At the r2SCAN+rVV10 level, Ti<sub>5</sub>RhSb<sub>2</sub> (space group I4/mcm) shows a volume of 17.7 A^3/atom. Experiment gives Ti5RhSb2 (I4/mcm) a volume of 18.26 Å³/atom (diffraction). According to HSEsol, PbCd<sub>3</sub>Zn<sub>8</sub>Te<sub>12</sub> (space group P1) has an E<sub>f</sub> of -0.51 eV per atom. According to HSE06 (on a learned potential's structures, which DFT didn't relax again where its forces were small, with any size correction from that potential's own relaxations, and in HSE06's lattice), Cu3VS4 (space group P-43m) (ion: Cu, by: vacancy, directions: 1) has an E<sub>m</sub>(V_Cu) along the lowest-barrier path (HSE06) of 0.94 eV. At the r2SCAN level, Sr<sub>2</sub>TaO<sub>4</sub> (space group I4/mmm) shows a maximum local magnetic moment of 0.22 Bohr magnetons, a magnetization of 0.00 T, a magnitude of the spin polarisation of the Fermi-level density of states of 0.00 % and a FM stabilisation energy against the most favourable competing order of -16 meV per magnetic atom. According to r2SCAN+U, NiGa2O4 (space group Imma) has a maximum local magnetic moment of 1.69 Bohr magnetons, a magnetization of 0.00 T and a FM stabilisation energy against the most favourable competing order of -6 meV per magnetic atom. According to r2SCAN+rVV10, a Na interstitial in ordered Mg<sub>0.5</sub>Hg<sub>0.5</sub>Se<sub>0.5</sub>S<sub>0.5</sub> (space group R3m) has a volume change on inserting one Na atom of 20.3 Å³ and a change in total cell magnetisation on addition of one sodium atom of 0.00 Bohr magnetons. At the a learned potential, harmonic, on a structure that the potential relaxed and DFT didn't level, BiTa<sub>63</sub>N<sub>64</sub> (space group Fm-3m) shows a frequency of the softest zone-centre optic mode with a machine-learning interatomic potential (negative when imaginary) of -162 cm⁻¹, a maximum phonon frequency at Γ from a machine-learned interatomic potential (no NAC) of 653 cm⁻¹, an imaginary soft-mode frequency from an ML potential (most negative value, 0 if none) of -162 cm⁻¹ and a highest phonon frequency from a machine-learned interatomic potential of 653 cm⁻¹. At the HSE06 level, La<sub>3</sub>U<sub>2</sub>O<sub>10</sub> (space group C2/m) (remark: the magnetic order is undecided) shows a maximum local magnetic moment of 0.87 Bohr magnetons, a magnetization of 0.06 T and a FM stabilisation energy against the most favourable competing order of 0.0 meV per magnetic atom. At the r2SCAN+rVV10 level, TiGa<sub>31</sub>Sb<sub>24</sub>As<sub>8</sub> (space group P1) shows a density ρ of 5.52 g/cm³, a decomposition energy (negative if stable) of 47 meV per atom and an energy of cohesion of 3.21 eV per atom. At the r2SCAN+U level, orthorhombic perovskite HoGaO<sub>3</sub> (remark: 4f levels left out) shows a theoretical minimum vertical gap between the valence and conduction bands of 4.79 eV. At the r2SCAN+rVV10 level, a neutral Hg vacancy in ordered HgSe<sub>0.75</sub>S<sub>0.25</sub> (space group Pmn2<sub>1</sub>) shows a net magnetic moment of the vacancy supercell relative to the pristine supercell of 0.00 Bohr magnetons. According to HSE06, SnNbO<sub>4</sub> (space group Cm) has an E<sub>f</sub> of -2.15 eV per atom. According to RPBE, the (0001) facet of LuNi<sub>4</sub>B (space group P6/mmm) has a RPBE adsorption energy of H of -0.71 eV. According to r2SCAN, Cd<sub>2</sub>B<sub>2</sub>O<sub>5</sub> (space group P-1) has a density ρ of 5.14 g/cm³, a decomposition energy (negative if stable) of -3 meV per atom and an energy of cohesion of 5.25 eV per atom. According to RPBE, the (111) facet of CuPd<sub>5</sub>Se<sub>8</sub> (space group F-43m) has a *OOH adsorption energy ΔE from RPBE of 3.74 eV. At the the study of doping limits (r2SCAN, against HSE06's band edges) level, CaGa2P2 (space group P63/mmc) shows an n-type doping limit (E<sub>CBM</sub> − E<sub>F</sub>) of 0.23 eV and a p-type pinning level E<sub>pin</sub> − E<sub>VBM</sub> of -1.19 eV. According to r2SCAN, VRh<sub>18</sub>Zn<sub>10</sub>B<sub>8</sub> (space group P4/mbm) has a density ρ of 9.79 g/cm³, a decomposition energy (negative if stable) of 39 meV per atom, an energy of cohesion of 4.97 eV per atom and an electronic DOS g(E<sub>F</sub>) of 0.28 per eV per atom. At the r2SCAN+rVV10 level, Na3Os4O12 (space group Im-3) shows a volume of 11.2 A^3/atom. At the r2SCAN level, the (001) facet of ScRuAl (space group P4/nmm) shows an IP of 2.94 eV. According to HSE06+D3, Na2Pb3S4 (space group C2/m) has an E<sub>f</sub> of -0.77 eV per atom. At the r2SCAN level, the (110) facet of Heusler Rh<sub>2</sub>CuSn shows a surface formation energy of 1.72 J m-2. At the r2SCAN level, Ti<sub>3</sub>GaO (space group Cmcm) shows a volume of 13.4 A^3/atom. According to r2SCAN+rVV10, the (121) surface of Ba2Sb2O7 (space group Imma) (remark: may be polar) has a surface formation energy of 1.43 J m-2. At the r2SCAN level, AuGa (space group Pnma) shows a modulus of rigidity of 28 GPa and a modulus of elasticity in tension of 77 GPa. At the r2SCAN level, LaAl12O19 (space group P63mc) shows a volume of 9.3 A^3/atom. According to r2SCAN, the (112) surface of Zr54Os17 (space group Immm) has a surface formation energy of 1.93 J m-2. According to r2SCAN+rVV10, a neutral Cd vacancy in ordered CdTe<sub>0.5</sub>Se<sub>0.25</sub>S<sub>0.25</sub> (space group I-42m) (Cd-rich growth conditions) has a formation energy of 2.89 eV. According to r2SCAN, ordered Mg<sub>0.125</sub>Zn<sub>0.875</sub>O (space group Cm) has a modulus of rigidity of 43 GPa and a modulus of elasticity in tension of 117 GPa. At the r2SCAN+rVV10 level, CuCd2GaTe4 (space group I-42m) shows a relative area of the {001} form in the equilibrium morphology of 1.4 %. According to r2SCAN, In<sub>3</sub>TeS<sub>3</sub> (space group I-43m) has a modulus of rigidity of 27 GPa and a modulus of elasticity in tension of 70 GPa. At the r2SCAN+rVV10 level, ZnInGaO<sub>4</sub> (space group P2<sub>1</sub>/m) shows an E<sub>f</sub> of -1.94 eV per atom. According to r2SCAN, the (010) surface of ZrPdAl2 (space group Cmcm) has a surface formation energy of 1.61 J m-2.